Calculated properties

When SnP₂O₆ (No. 15) is calculated with DFT (r2SCAN), the mean atomic volume is 16.4 Å^3/atom.

We ran DFT (r2SCAN) on LaPtCu (No. 187) and found that its mean atomic volume is 21.6 Å^3/atom.

When CaMg₃Ni (No. 65) is calculated with DFT (r2SCAN), the mean atomic volume is 22.2 Å^3/atom.

When LaSc2Se4 (Cmcm) is calculated with DFT (r2SCAN), the mean atomic volume is 24.3 Å^3/atom.

We ran r²SCAN+rVV10 on PbMgSn₂Br₈ (No. 10) and found that its mean atomic volume is 32.6 Å^3/atom.

We ran r²SCAN+rVV10 on LiSeBr₄ (No. 2) and found that its mean atomic volume is 27.4 Å^3/atom.

When Pd2AgAu3In3 (P-62m) is calculated with DFT (r2SCAN), the mean atomic volume is 18.1 Å^3/atom.

We ran DFT (r2SCAN) on La₂MgPd₄P₃ (No. 115) and found that its mean atomic volume is 18.5 Å^3/atom.

We ran DFT (r2SCAN) on Ba₂Pd₃Zn (No. 25) and found that its mean atomic volume is 26.2 Å^3/atom.

We ran DFT (r2SCAN) on Ba₂ZnNbO₆ (No. 225) and found that its mean atomic volume is 13.6 Å^3/atom.

When KSn₂I₅ (No. 140) is calculated with r²SCAN+rVV10, the mean atomic volume is 37.7 Å^3/atom.

When Sr₃Pd₂Zn₉ (No. 71) is calculated with DFT (r2SCAN), the mean atomic volume is 19.7 Å^3/atom.

When Ni₂CoS₄ (No. 74) is calculated with DFT (r2SCAN), the mean atomic volume is 14.6 Å^3/atom.

When RbCuTiS₃ (No. 11) is calculated with DFT (r2SCAN), the mean atomic volume is 21.8 Å^3/atom.

As measured, Ba4Sb2O (I4/mmm) has a volume of 33.55 Å³/atom (diffraction). When anti-Ruddlesden-Popper Ba₄Sb₂O is calculated with r²SCAN+rVV10, the mean atomic volume is 35.9 Å^3/atom.

When Zr₄CuGa (No. 124) is calculated with DFT (r2SCAN), the mean atomic volume is 19.8 Å^3/atom.